Simulation summary

Q: What does r²SCAN+rVV10 give for B33 ZrPd?
A: The cell parameter a is 3.348 angstrom, the unit-cell edge length b is 10.379 angstrom and the lattice constant c is 4.332 angstrom.

Experiment gives NiO (Fm-3m) a = 4.17 Å (powder XRD).
Task: estimate the optB88-vdW result for bunsenite (nickel oxide).
Answer: cell parameter a 4.183 angstrom

Experimentally, VO (Fm-3m) has a = 4.062 Å (cubic).
Task: estimate the r²SCAN0 result for rock-salt VO (Fm-3m).
Answer: cell parameter a 4.298 angstrom

In the lab, LuC2 (I4/mmm) shows a = 3.563, c = 5.964 Å (CaC2 type, 297 K, neutron diffraction).
Task: estimate the r²SCAN+D4 result for CaC2-type lutetium dicarbide.
Answer: cell parameter a 3.545 angstrom and lattice constant c 6.011 angstrom

In experiments on CsCl (Pm-3m), a = 4.11 Å (CsCl type, 298 K).
Task: estimate the PBE+D3 result for α-CsCl (Pm-3m).
Answer: cell parameter a 4.132 angstrom

In experiments on Li2Pt3B (P4332), a = 6.755 Å (filled β-Mn type).
Q: What does revPBE give for cubic Li2Pt3B (lithium platinum boride) (P4332)?
A: The cell parameter a is 6.868 angstrom.

Q: What does r²SCAN+rVV10 give for monoclinic K6Yb3P5S20 (C2/c)?
A: The cell parameter a is 26.977 angstrom, the unit-cell edge length b is 12.537 angstrom, the lattice constant c is 25.183 angstrom and the β is 118.15 degrees.

Measurements on ScCl3 (R-3) find a = 6.384, c = 17.78 Å (BiI3 type).
Q: What does DFT (PBEsol) give for rhombohedral scandium chloride (R-3)?
A: The cell parameter a is 6.360 angstrom and the lattice constant c is 18.847 angstrom.

When YFe2 (Fd-3m) is measured, a = 7.363 Å (MgCu2 type (C15)).
Q: What does BEEF-vdW give for C15 YFe2 (Fd-3m)?
A: The cell parameter a is 7.351 angstrom.

Experiment gives LaTe3 (Cmcm) a = 4.392, b = 26.245, c = 4.417 Å (powder XRD, on the paper's own axes).
Task: estimate the RPBE result for orthorhombic lanthanum tritelluride (Cmcm) (remark: it relaxed far from the starting structure).
Answer: cell parameter a 4.478 angstrom, unit-cell edge length b 31.306 angstrom and lattice constant c 4.471 angstrom

Experiment gives Si3N4 (Fd-3m) a = 7.8 Å (γ, powder, X-ray diffraction).
Q: What does r²SCAN-L give for cubic silicon nitride?
A: The cell parameter a is 7.739 angstrom.

When TiS2 (P-3m1) is measured, a = 3.405, c = 5.691 Å (C6).
Q: What does r²SCANh give for 1T-titanium disulfide?
A: The cell parameter a is 3.425 angstrom and the lattice constant c is 5.990 angstrom.

Measurements on Mo3Sb7 (Im-3m) find a = 9.559 Å (cubic Ir3Ge7-type, single crystal, X-ray diffraction).
Q: What does BLYP give for Ir3Ge7-type molybdenum antimonide?
A: The cell parameter a is 9.881 angstrom.

When GdAg2 (I4/mmm) is measured, a = 3.728, c = 9.296 Å (MoSi2 type, X-ray diffraction).
Task: estimate the DFT (PBEsol) result for GdAg2 (I4/mmm).
Answer: cell parameter a 3.694 angstrom and lattice constant c 9.229 angstrom

Experimentally, ZrAg (P4/nmm) has a = 3.47 Å (TiCu type (B11)).
Q: What does DFT (r2SCAN) give for B11 ZrAg?
A: The cell parameter a is 3.481 angstrom and the lattice constant c is 6.605 angstrom.

In the lab, LuPtBi (F-43m) shows a = 6.578 Å (single crystal, X-ray diffraction).
Task: estimate the DFT (r2SCAN) result for half-Heusler LuPtBi.
Answer: cell parameter a 6.621 angstrom